We ran rVV10 on Hf2TiS6 in C2/m and found that its formation energy from the elements is -1.6 eV/atom.

We ran r2SCAN on Y4Au3Li in P4/mmm (+2.4% biaxial strain in the (001) plane, other dimensions held) and found that its lowest Γ-point phonon frequency excluding acoustic modes (imaginary reported as negative) is 28.85 1/cm.

We ran r2SCAN on tetragonal ZrVGe in P4/nmm and found that its volume per atom is 17 Å³/atom.

When rhombohedral MgZn<sub>2</sub>In<sub>2</sub>O<sub>6</sub> in R3m (biaxial ε<sub>∥</sub> = +2%, (11-20) plane) is calculated with r2SCAN (remark: without LO-TO splitting), the ω<sub>max</sub>(Γ) is 723 1/cm.

We ran r2SCAN on monoclinic ordered Ge<sub>0.25</sub>Si<sub>0.75</sub> in P2/m (biaxial ε<sub>∥</sub> = -1.5%, (010) plane) and found that its E<sub>strained</sub> − E<sub>unstrained</sub> is 6.367 meV atom⁻¹ and its direction-averaged in-plane stress σ<sub>ip</sub> (positive for tension) is -3.323 GPa.

We ran PBEsol on monoclinic ordered Rb<sub>0.5</sub>K<sub>0.5</sub>TlBr<sub>2</sub> in P2/m and found that its volume per atom is 37 Å³/atom.

We ran PBEsol on monoclinic Ag<sub>3</sub>SiF<sub>7</sub> in Cm and found that its formation energy from the elements is -1.9 eV/atom.

When hexagonal boron nitride in P-6m2 is calculated with LMBJ, the calculated minimum direct band gap is 6.397 eV. In the lab, BN (hexagonal (layered), P63/mmc) shows a smallest direct gap of 6.42 eV (film, 300 K, photocurrent excitation spectroscopy).

We ran HSE06 on rhombohedral ordered Sc<sub>0.2</sub>In<sub>0.6</sub>Ga<sub>0.2</sub>N in R3m (biaxial ε<sub>∥</sub> = -0.75%, (0001) plane) and found that its volume per atom is 14 Å³/atom.

When InAl4N5 in R3m is calculated with DD-PBE0, the calculated minimum direct band gap is 2.914 eV. Measurements on Al0.8In0.2N (alloy, P63mc) find a band gap of 4.24 eV (film, along c, 300 K, spectroscopic ellipsometry).

We ran r2SCAN on rhombohedral Pb<sub>2</sub>HfSnO<sub>6</sub> in R3 and found that its volume per atom is 17 Å³/atom.

When orthorhombic B<sub>5</sub>N<sub>3</sub>PAs in Imm2 is calculated with GW (G0W0@HSE06), the calculated E<sub>g</sub> is 1.6 eV.

We ran PBEsol on epsilon-Cu<sub>3</sub>Sn in Pmmn and found that its D(E) averaged from about 0.2 eV below to about 0.2 eV above E<sub>F</sub> is 0.266 states/eV per atom.

When orthorhombic ordered Mg<sub>0.4</sub>Cd<sub>0.6</sub>S<sub>0.4</sub>Te<sub>0.6</sub> in Imm2 is calculated with DD-r²SCANH, the calculated E<sub>g</sub> is 2.2 eV.

When rhombohedral ordered Ba<sub>0.5</sub>Ca<sub>0.5</sub>Te in R-3m is calculated with PET-OMAD-S (machine-learned potential), the compression modulus is 34 GPa.

When C2F6S in P21/m is calculated with rVV10, the lowest Γ-point phonon frequency excluding acoustic modes (imaginary reported as negative) is -32.41 1/cm.

When trigonal Sr<sub>2</sub>CaS<sub>3</sub> in P-3m1 is calculated with HSE06, the calculated minimum direct band gap is 4.065 eV.

We ran r²SCAN+D4 on cubic Cs<sub>2</sub>LiAlCl<sub>6</sub> in Fm-3m and found that its volume per atom is 25 Å³/atom.

We ran HSE06 on trigonal NiAu<sub>3</sub>In<sub>2</sub> in P-3m1 and found that its volume per atom is 18 Å³/atom.

We ran PBEsol on cubic ordered In<sub>0.25</sub>Ga<sub>0.75</sub>P in P-43m (with the lattice vectors of InGa<sub>3</sub>As<sub>4</sub>) and found that its calculated E<sub>g</sub> is 0.5 eV.

We ran RPA@r²SCAN on CoSiN2 in P63/mmc and found that its formation energy from the elements is 0.3 eV/atom.

When orthorhombic stannous oxide in Pca2<sub>1</sub> (pressure: 6 GPa) is calculated with HISS, the calculated E<sub>g</sub> is 2.0 eV. When SnO (P4/nmm) at ambient pressure is measured, the band gap is 0.7 eV.

When monoclinic ordered Cd<sub>0.6</sub>Zn<sub>0.2</sub>Hg<sub>0.2</sub>Se<sub>0.8</sub>Te<sub>0.2</sub> in Cm is calculated with MACE-MPA-0 (machine-learned potential), the compression modulus is 40 GPa.

When orthorhombic AlBNAs in Pmm2 is calculated with r2SCAN, the ρ is 4.330 g/cm³, the ⟨d<sub>NN</sub>⟩ is 1.819 angstrom, the a-axis lattice constant is 2.730 angstrom, the lattice parameter b is 3.531 angstrom, the lattice parameter c is 5.041 angstrom and the ⟨d<sub>NN</sub>⟩ (As site, 2-fold coordination) is 2.167 angstrom.

We ran r2SCAN on trigonal In<sub>2</sub>Au<sub>2</sub>Pd in P-3m1 and found that its ρ is 11.83 g/cm³, its ⟨d<sub>NN</sub>⟩ is 2.755 angstrom, its a-axis lattice constant is 4.565 angstrom, its lattice parameter c is 5.679 angstrom and its ⟨d<sub>NN</sub>⟩ (Pd site, 6-fold coordination) is 2.849 angstrom.

We ran HSE06+D3(BJ) on monoclinic elemental nitrogen in C2/c (+2% uniaxial deformation along [001]) and found that its calculated minimum direct band gap is 9.709 eV. In the lab, N2 (Pa-3) shows an optical gap of 8.5 eV (film, 6 K, VUV absorption).

When tetragonal LaY<sub>2</sub>Ga in P4/mmm is calculated with PET-MAD-S 1.6 (machine-learned potential), the lowest Γ-point phonon frequency excluding acoustic modes (imaginary reported as negative) is 75.06 1/cm.

We ran PET-OMat-S (machine-learned potential) on tetragonal ordered BeSn<sub>0.5</sub>Si<sub>0.5</sub>P<sub>2</sub> in I-4 and found that its formation energy from the elements is -0.3 eV/atom.

We ran mBJ on tetragonal BeCdZn<sub>2</sub>Te<sub>4</sub> in P-4m2 and found that its effective mass of electrons is 0.18 m_0.

When trigonal TiSi<sub>5</sub>C<sub>6</sub> in P3m1 is calculated with HISS, the compression modulus is 232 GPa.

We ran HISS on AgAuIn2Se4 in I-4 and found that its calculated minimum direct band gap is 0.836 eV and its hole eff. mass (directional harmonic avg.) is 0.212 m_0.

When Y2OsAgC in P4/mmm is calculated with optB88-vdW, the D(E) averaged from about 0.2 eV below to about 0.2 eV above E<sub>F</sub> is 0.433 states/eV per atom.